[HSE06@PBE] Ge2SSe (space group Pmn21), +1.2% biaxial strain in the (010) plane: calculated minimum direct band gap = 1.712 eV; vs expt.: unstrained Ge2SSe (alloy, Pnma): smallest direct gap 1.38 eV (polarised absorption and photoreflectance)
[GW (G0W0 from PBE)] AlN2Y (space group P-6m2, #187): calculated minimum direct band gap = 1.021 eV
[LDA] cubic perovskite O3PbSn (space group Pm-3m, #221): lowest zone-center optical phonon frequency (negative if imaginary) = -128.4 1/cm
[rigid-ion Morse (force field)] Ruddlesden-Popper O4Sr2Zr: mean atomic volume = 15.8 Å^3/atom
[CHGNet 0.3.0+D3(BJ) (machine-learned potential)] Bi2Te3 (space group R-3m, #166): mean atomic volume = 33.5 Å^3/atom; vs expt.: volume 33.95 Å³/atom (diffraction)
[GGA-PBEsol] wurtzite GaN (space group P63mc, #186), +0.5% (0001) biaxial strain: strain-induced change in total energy = 0.704 meV/atom, average in-plane normal stress (+ tensile, − compressive) = 2.109 GPa
[GGA-PBE] Pb6S3SeTe2 (space group C2/m, #12): shortest Se–X distance (X in the first shell) = 3.129 Å, maximum first-shell bond length around selenium = 3.133 Å
[vdW-DF-C09] FeLaO3 (space group R3m, #160): total magnetic moment per atom = 0.00 μB/atom; vs expt.: FeLaO3 (orthorhombic perovskite, Pnma): saturation moment per atom 0.0088 μB (single crystal, in a saturating field, weak ferromagnetic moment of canted antiferromagnet)
[revPBE] MgCd3Se4 (space group Amm2): mean atomic volume = 30.0 Å^3/atom
[rigid-ion Morse (force field)] GeO6TiZn2 (space group R3, #146): second-order elastic constant C44 = 51.22 GPa
[r²SCAN] NaCrSe2 (space group R-3m): directional harmonic mean hole mass ⟨1/m_h*⟩⁻¹ = 0.693 m_0, largest local spin magnetic moment μ_spin = 3.138 μ_B; vs expt.: ordered moment 2.36 μB (for Cr, powder neutron diffraction)
[vdW-DF-cx] ordered Ta0.5Nb0.5B (space group R-3m, #166): D(E) averaged from about 0.2 eV below to about 0.2 eV above E_F = 0.200 states/eV per atom, ⟨v_F⟩ = 5.999 10⁵ m/s